DFT-HSE06 run on K2CdF6 (space group Fm-3m), on the lattice of Rb2CdF6 (remark: without LO-TO splitting) finished: highest zone-center phonon frequency = 470 cm-1
DFT-HSE06 run on Zn2PdY3 (space group P-3m1, trigonal) (remark: without LO-TO splitting) finished: highest zone-center phonon frequency = 170 cm-1
MACE-MPA-0 (machine-learned potential) run on Cu2V3 (space group I4/mmm, tetragonal), under 4 GPa (remark: without LO-TO splitting) finished: highest zone-center phonon frequency = 250 cm-1
SevenNet-l3i5 (machine-learned potential) run on AlLi2F6 (space group P-3m1, trigonal) (remark: without LO-TO splitting) finished: highest zone-center phonon frequency = 643 cm-1
MACE-MPA-0 (machine-learned potential) run on Co8Ru (space group I4/mmm, tetragonal) (remark: without LO-TO splitting) finished: highest zone-center phonon frequency = 226 cm-1
PET-OMat-S+D3(BJ) (machine-learned potential) run on Cd2MgS2Te (space group Imm2) (remark: without LO-TO splitting) finished: highest zone-center phonon frequency = 351 cm-1
DFT (LDA) run on MoP (space group P-6m2) (remark: without LO-TO splitting) finished: highest zone-center phonon frequency = 418 cm-1; vs observed: highest zone-centre phonon = 409 cm⁻¹ (single crystal, Raman at room temperature)
DFT-PBEsol run on Zn3Cd2Se3Te2 (space group R3m, rhombohedral), (11-20) plane strained biaxially by +0.5% (remark: without LO-TO splitting) finished: highest zone-center phonon frequency = 225 cm-1
DFT-r2SCAN run on zinc-blende Si0.5Ge0.5 (remark: without LO-TO splitting) finished: highest zone-center phonon frequency = 416 cm-1; vs observed: Si0.5Ge0.5 (diamond-type random alloy, Fd-3m): highest zone-centre phonon = 490 cm⁻¹ (film, 300 K, Raman scattering)
DFT-HSE06 run on InMn2Hf3 (space group Cmmm, orthorhombic), fixed Hf3Ti2In cell (remark: without LO-TO splitting) finished: highest zone-center phonon frequency = 165 cm-1
PET-OMat-S (machine-learned potential) run on Ag2PtPd3S6 (space group P-3m1, trigonal) (remark: without LO-TO splitting) finished: highest zone-center phonon frequency = 333 cm-1
r2SCAN+D3(BJ) run on SbS2 (space group C2/m, monoclinic), (001) plane strained biaxially by +0.5% (remark: without LO-TO splitting) finished: highest zone-center phonon frequency = 482 cm-1
DFT-r2SCAN run on Ru2LaSi2N (space group I4/mmm, tetragonal) (remark: without LO-TO splitting) finished: highest zone-center phonon frequency = 968 cm-1
DFT-r2SCAN run on Al2GaN3 (space group R3) (remark: without LO-TO splitting) finished: highest zone-center phonon frequency = 727 cm-1
DFT-r2SCAN run on RhMn2B2 (space group Cmmm, orthorhombic), strained +4.5% in shear between [010] and [001] (remark: without LO-TO splitting) finished: highest zone-center phonon frequency = 788 cm-1
DFT-PBEsol run on BeZn3O4 (space group I-42m), at 7.5 GPa (remark: without LO-TO splitting) finished: highest zone-center phonon frequency = 727 cm-1
DFT-r2SCAN run on A15 IrV3, biaxially strained by +3.6% in the (111) plane, cell otherwise fixed (remark: without LO-TO splitting) finished: highest zone-center phonon frequency = 304 cm-1
DFT-PBEsol run on Sn2AsS (space group R-3m, rhombohedral), uniaxial ε_[11-20] = -3.6%, ε⊥ = 0 (remark: without LO-TO splitting) finished: highest zone-center phonon frequency = 174 cm-1
DFT-HSE06 run on AlTe (aluminium monotelluride) (space group Fm-3m, cubic) (remark: without LO-TO splitting) finished: highest zone-center phonon frequency = 133 cm-1
rVV10 run on BiSeCl (bismuth selenide chloride) (space group Pmmn, orthorhombic) (remark: without LO-TO splitting) finished: highest zone-center phonon frequency = 203 cm-1
DFT-PBEsol run on ScRbTe2 (space group R-3m, rhombohedral), -1% [1-100] uniaxial strain (remark: without LO-TO splitting) finished: highest zone-center phonon frequency = 236 cm-1
DFT-HSE06 run on Sn2GeSi5 (space group P3m1) (remark: without LO-TO splitting) finished: highest zone-center phonon frequency = 470 cm-1
DFT-PBEsol run on Ca2CuPtN (space group P4/mmm) (remark: without LO-TO splitting) finished: highest zone-center phonon frequency = 741 cm-1
DFT-HSE06 run on GaB3P3Sb (space group Cm) (remark: without LO-TO splitting) finished: highest zone-center phonon frequency = 749 cm-1
PET-MAD-S 1.6 (machine-learned potential) run on MoW3O12 (space group Pm), -0.8% biaxial strain in the (001) plane (remark: without LO-TO splitting) finished: highest zone-center phonon frequency = 1037 cm-1
r2SCAN+D3(BJ) run on TiNBr (titanium nitride bromide) (space group R-3m, rhombohedral), -2% [11-20] uniaxial strain (remark: without LO-TO splitting) finished: highest zone-center phonon frequency = 640 cm-1
DFT-r2SCAN run on Pd8Mn (space group I4/mmm, tetragonal) (remark: without LO-TO splitting) finished: highest zone-center phonon frequency = 203 cm-1
DFT-PBEsol run on Al3InAs4 (space group P-43m), at 3 GPa (remark: without LO-TO splitting) finished: highest zone-center phonon frequency = 376 cm-1
DFT-PBEsol run on ZnFeY2C (space group P4/mmm, tetragonal), +3.6% [110] uniaxial strain (remark: without LO-TO splitting) finished: highest zone-center phonon frequency = 759 cm-1
PET-OMat-S+D3(BJ) (machine-learned potential) run on ordered Sc0.75Ga0.25N (space group I4/mmm, tetragonal) (remark: without LO-TO splitting) finished: highest zone-center phonon frequency = 573 cm-1
DFT-r2SCAN run on GaHg2CuTe4 (space group I-42m, tetragonal) (remark: without LO-TO splitting) finished: highest zone-center phonon frequency = 188 cm-1
DFT-PBEsol run on RbKAlF5 (space group Pmmm) (remark: without LO-TO splitting) finished: highest zone-center phonon frequency = 620 cm-1